Simulation summary

Formula  Symmetry  Case  observed  Theory  Result
Al3Ga2InN6  P3m1, #156  -  -  PBEsol  lattice parameter a 3.199 Å; unit-cell parameter c 15.64 Å; density ρ 5.022 g/cc; average nearest-neighbor distance 1.926 Å; minimum first-shell distance around N 1.873 Å; maximum distance from N to its first-shell neighbors 2.175 Å
CsMn2O3  R-3m, #166  -  -  PBE+U  lattice parameter a 6.330 Å; unit-cell parameter c 20.32 Å
PbSiCTe  R3m  -  -  rVV10  lattice parameter a 3.894 Å; unit-cell parameter c 25.00 Å; density ρ 5.690 g/cc; average nearest-neighbor distance 2.163 Å
MnO6Sr3V  R-3c, #167  -  -  PBE+U  lattice parameter a 9.805 Å; unit-cell parameter c 11.09 Å
NbO5Ta  Pm, #6  uniaxially strained by -1% along [001]  -  PBEsol  lattice parameter a 3.848 Å; unit-cell edge length b 3.854 Å; unit-cell parameter c 6.705 Å; density ρ 6.110 g/cc; average nearest-neighbor distance 1.920 Å; minimum first-shell distance around O 1.867 Å
NaS2Yb  R-3m, #166  uniaxially strained by -1% along [0001]  unstrained NaS2Yb (R-3m): a = 3.904 Å (tabulated as the in-plane octahedron edge)  r2SCAN  lattice parameter a 3.900 Å; unit-cell parameter c 19.57 Å; density ρ 5.029 g/cc; average nearest-neighbor distance 2.737 Å; minimum first-shell distance around Na 2.874 Å; maximum distance from Na to its first-shell neighbors 2.874 Å
defect chalcopyrite CdGa2Te4  I-4, #82  -  a = 6.093, c = 11.81 Å (defect chalcopyrite, 298 K), density = 5.77 g/cm³ (defect chalcopyrite)  PBEsol  lattice parameter a 6.103 Å; unit-cell parameter c 11.79 Å; density ρ 5.763 g/cc; average nearest-neighbor distance 2.659 Å; minimum first-shell distance around Cd 2.811 Å; maximum distance from Cd to its first-shell neighbors 2.811 Å
GeSi7  P3m1, #156  -  -  r2SCAN  lattice parameter a 3.847 Å; unit-cell parameter c 12.73 Å; density ρ 2.740 g/cc; average nearest-neighbor distance 2.361 Å
GeSiW  Cmcm, #63  -  -  r2SCAN  lattice parameter a 4.627 Å; unit-cell edge length b 7.987 Å; unit-cell parameter c 4.624 Å; density ρ 11.06 g/cc; average nearest-neighbor distance 2.624 Å; minimum first-shell distance around W 2.637 Å
B4Co11Tm3  P6/mmm, #191  -  a = 5.01 Å (Ce3Co11B4 type, 298 K)  PBE  lattice parameter a 4.988 Å; unit-cell parameter c 9.723 Å
O4V3  Fd-3m, #227  -  -  PBEsol  lattice parameter a 8.301 Å; density ρ 5.035 g/cc; average nearest-neighbor distance 1.915 Å; maximum distance from V to its first-shell neighbors 2.037 Å
α-quartz O2Si  -  -  a = 4.913, c = 5.405 Å (α-quartz), density = 2.7 g/cm³ (quartz, specific gravity)  r2SCAN  lattice parameter a 4.924 Å; unit-cell parameter c 5.423 Å; density ρ 2.629 g/cc; average nearest-neighbor distance 1.612 Å; minimum first-shell distance around O 1.612 Å; maximum distance from O to its first-shell neighbors 1.617 Å